With HSE06, we obtain for tetragonal LiInO2 a theoretical minimum direct band gap of 4.10 eV and a theoretical band gap with SOC of 3.39 eV. Measurements on LiInO2 (I41/amd) find an optical gap of 4.0 eV (from a Tauc plot, at an unstated temperature, by diffuse reflectance, on a powder).
Calculations on In2TeSe4 [I4/m, no. 87] with r²SCAN yield an atomic volume of 29.9 Å3/atom.
With r²SCAN, we obtain for CaCu5-type YCu5 [P6/mmm] a Fermi velocity (RMS average) of 6.75 10⁵ m/s, an unscreened plasma frequency along a of 4.94 eV, a plasma energy along the b direction of 4.94 eV and an ω_p (E ∥ c) of 7.48 eV.
Calculations on L10 AgSbTe2(111) surface with RPBE yield a surface energy γ of 0.01 J/m2.